First-principles data

Ti2Ga (space group P63/mmc) by PBE -> spin moment of titanium 0.00 μB
TlHgCl3 (space group Pnma), on the r2SCAN+rVV10 structure by DD-r2SCANH with spin-orbit coupling -> computed energy gap 4.27 eV [expt.: band gap = 2.74 eV (single crystal, 292 K, optical absorption edge)]
Sn2P2S6 (space group Pc) by HSE06, corrected for spin-orbit coupling (remark: it relaxed far from the starting structure) -> ΔHf -0.38 eV/atom
BaSrTi2O6 (space group Fm-3m) by AM05 -> V/N 12.2 Å3/atom